Crystal; Space group; Case; Theory; Remark; Calculated smallest direct gap [eV]; measured
BaHCl; P4/nmm; (100) surface, 8.8 Å film; PBE+D3; -; 3.765; -
ordered InAs0.4Sb0.6 (11-20); R3m; 6.7 Å slab; DFT-HSE06; -; 1.122; "bulk InAs0.4Sb0.6 (alloy, F-43m): optical gap = 0.1 eV (298 K, approximate composition of gap minimum; may be raised by Moss-Burstein shift, optical absorption)"
cuprite red copper oxide (111); -; 5.0 Å slab; DFT-HSE06; -; 2.010; bulk Cu2O (Pn-3m): band gap = 2.02 eV
trisilicon tetranitride; -; film with its surfaces parallel to the (0001) planes, approx. thickness 7 Å, Sb instead of the outermost N; PBE+D3(BJ); -; 1.573; -
elemental silicon (111); -; d_slab = 12.6 Å, hydrogen termination; DFT-r2SCAN; -; 2.010; bulk Si (diamond, Fd-3m): smallest direct gap = 3.35 eV (0 K, at zone centre)
Ga5PAs2Sb2; R3m; (11-20) surface, 4.1 Å film; DFT-PBEsol; -; 1.545; -
LaYO3; P-3m1; -; DFT-r2SCAN; -; 4.146; -
ordered Si0.5Ge0.5; P6_3mc; -; DFT-PBEsol; -; 0.266; -
beta-Zn2V2O7; C2/m; (110) surface, 5.0 Å film; DFT-PBEsol; -; 2.447; -
BiSbSeTe2; R3m; -; HSE06@PBE; doubtful: the gap is so narrow that the bands may be crossed or inverted; 0.029; -
Mg4S2SeTe; P3m1; (11-20) surface, 8.4 Å film; DFT-PBE; -; 2.502; -
TiSc2SiO7; Cm; -; DFT-PBE; -; 4.061; -
GeS2; P42/nmc; sheet, 3 layers; HSE06@PBE; -; 2.475; -
germanium(II) sulfide (11-20); R3m; 9.4 Å slab; HSE06@PBE; -; 1.381; bulk GeS (Pnma): smallest direct gap = 1.59 eV (single crystal, 295 K, photoreflectance)
K3GaP2; C2/c; (110) surface, 7.3 Å film; HSE06@PBE; -; 1.861; -
CuPt-ordered In0.5Ga0.5Sb (11-20); -; 4.5 Å slab; DFT-PBE; -; 1.285; bulk In0.5Ga0.5Sb (alloy, F-43m): band gap = 0.34 eV
ordered Ge0.5Si0.5O2 (110); C222_1; 15.2 Å slab; vdW-DF-cx; -; 4.081; -
InSc2YN4 (100); I4/mmm; 7.0 Å slab; HSEsol; -; 2.150; -
tungsten sulfide selenide; C2/m; atomically thin sheet, thickness 1 layer; PBE0@PBE; -; 3.002; WSeS (alloy, P63/mmc): optical gap = 1.77 eV (1 layer, micro-photoluminescence peak)
wurtzite ZnSe; P63mc; -; PBE0@PBE; -; 3.131; band gap = 2.83 eV (wurtzite, 300 K, direct)
alpha-quartz SiO2; P3121; (0001) surface, 10.9 Å film; DFT-PBE; -; 3.739; bulk SiO2 (P42/mnm): optical gap = 8.75 eV (single crystal, 290 K, optical absorption threshold)
ordered In0.5Ga0.5N; P3m1; -; HSE06@PBE; -; 1.357; In0.5Ga0.5N (alloy, wurtzite, P63mc): band gap = 1.75 eV (film, 295 K, optical absorption)
Y2OTe2; P-6m2; -; HSE06@PBE; -; 1.602; -
Th2CeO6; Immm; (001) surface, 5.8 Å film; DFT-r2SCAN; -; 1.761; -